| Compound | Symmetry | System | Theory | Remark | Result | expt. |
|---|---|---|---|---|---|---|
| AgInS2 | Fdd2 | Ag-site Pb, under -1% of biaxial strain in the (110) plane, 1 in 8 | GGA-PBEsol | - | lattice constant a 8.122 Å; lattice constant b 8.516 Å; lattice constant c 11.23 Å; mean distance from the doped site to its 4 nearest neighbours 2.796 Å; change in volume per atom 2.683 % | - |
| Sn2SSe3 | P3m1 | N substituting for S, 1 in 4 | PBE+D3(BJ) | - | lattice constant a 3.787 Å; lattice constant c 11.44 Å; mean distance from the doped site to its 3 nearest neighbours 2.209 Å; change in volume per atom -4.316 % | - |
| ordered W0.5Mo0.5S1.5Te0.5 | P3m1 | - | PBE+D3(BJ) | - | lattice constant a 3.233 Å; lattice constant c 25.09 Å | - |
| Co | Fd-3m | Ni substitutional (16-fold site), 1 in 24 | GGA-PBEsol | - | lattice constant a 6.406 Å; mean distance from the doped site to its 16 nearest neighbours 2.691 Å; change in volume per atom 0.097 % | - |
| Sr2NiTeO6 | I4/m | Sr-site Ca, 1 in 6 | GGA-PBEsol | not the ground state | lattice constant a 5.491 Å; lattice constant c 8.060 Å; mean distance from the doped site to its 8 nearest neighbours 2.598 Å; change in volume per atom -0.972 % | - |
| ordered GaTe0.25Se0.5S0.25 | P3m1 | Ga-site Si (site 1 of 4), 1 in 16 | PBE+D3(BJ) | - | lattice constant a 3.821 Å; lattice constant c 15.87 Å; mean distance from the doped site to its 4 nearest neighbours 2.538 Å; change in volume per atom -0.454 % | - |
| RuAl2 | P4/mmm | Al-site Ga, 1 in 16 | GGA-PBEsol | - | lattice constant a 4.181 Å; lattice constant c 2.839 Å; mean distance from the doped site to its 10 nearest neighbours 2.762 Å; change in volume per atom -0.019 % | - |
| YSc5N6 | P-3m1 | Cd substituting for Sc (site 3 of 3), 1 in 15 | GGA-PBEsol | - | lattice constant a 3.223 Å; lattice constant c 15.75 Å; mean distance from the doped site to its 6 nearest neighbours 2.401 Å; change in volume per atom 1.048 % | - |
| Na2PdC2 | P-3m1 | C-site B, under -1.2% of biaxial strain in the (0001) plane (on the ordered crystal's own axes), 25% B | GGA-PBEsol | - | lattice constant a 4.405 Å; lattice constant c 5.309 Å; mean distance from the doped site to its nearest neighbour 1.411 Å; change in volume per atom 1.589 % | - |
| ordered In0.4Ga0.6As | I-4m2 | - | GGA-PBEsol | - | lattice constant a 4.119 Å; lattice constant c 29.23 Å; density 5.447 g/cm³; mean distance to the nearest neighbour 2.499 Å; shortest distance between two atoms 2.470 Å | - |
| NaSi2N3 | Cmc21 | - | GGA-PBEsol | - | lattice constant a 9.493 Å; lattice constant b 5.503 Å; lattice constant c 4.882 Å; density 3.156 g/cm³; mean distance to the nearest neighbour 1.831 Å; shortest distance between two atoms 1.683 Å | a = 9.468, b = 5.502, c = 4.878 Å (293 K, diffraction, on the paper's own axes) |
| TiO2 | C2 | Ti-site Al (site 4 of 4), 12.5% Al | GGA-PBE | - | lattice constant a 8.738 Å; lattice constant b 13.63 Å; lattice constant c 5.595 Å; mean distance from the doped site to its 4 nearest neighbours 1.765 Å; change in volume per atom 0.622 % | - |